Calculated properties

Cs₂NaAsF₆ (space group Fm3̄m) | hybrid DFT (HSE06) | volume per atom: 18 Å3/atom
Na₂PtC₆N₆ (space group P3̄1m), +1% biaxial strain in the (0001) plane | DFT (r2SCAN) | volume per atom: 17 Å3/atom
Ga4Al4Se7S (space group P3m1), +1.5% biaxial strain in the (0001) plane | r2SCAN+D3(BJ) | volume per atom: 25 Å3/atom
FeNi₅ (space group Cmmm) | SevenNet-l3i5 (machine-learned potential) | volume per atom: 11 Å3/atom
L21 TaCo₂Al, +2% biaxial strain in the (110) plane | OFR2 | volume per atom: 13 Å3/atom
MgAu₄As₂ (space group P4₂/mnm) | DFT (r2SCAN) (remark: doubtful: it relaxed to a cell whose proportions differ from the given one's by over 8%) | volume per atom: 21 Å3/atom
RuIrNi₂Al₄ (space group Pmm2), +0.75% biaxial strain in the (001) plane | PET-OMat-S (machine-learned potential) | volume per atom: 13 Å3/atom
La₅As₄P (space group I4/mmm) | PET-OMat-S (machine-learned potential) | volume per atom: 29 Å3/atom
Cu3Au-type PdCu₃, +0.75% uniaxial strain along [110] | PET-OMat-S (machine-learned potential) | volume per atom: 13 Å3/atom [measured: unstrained PdCu3 (Pm-3m): volume 12.56 Å³/atom (diffraction)]
InGa₂BP₄ (space group P4̄m2) | DFT (PBEsol) | volume per atom: 19 Å3/atom
CaFeSi₂ (space group Cmcm), at 5 GPa | MACE-MPA-0 (machine-learned potential) | volume per atom: 16 Å3/atom
Fe₄Pd₃Ni (space group I4/mmm), +1.6% biaxial strain in the (001) plane | SevenNet-l3i5 (machine-learned potential) | volume per atom: 14 Å3/atom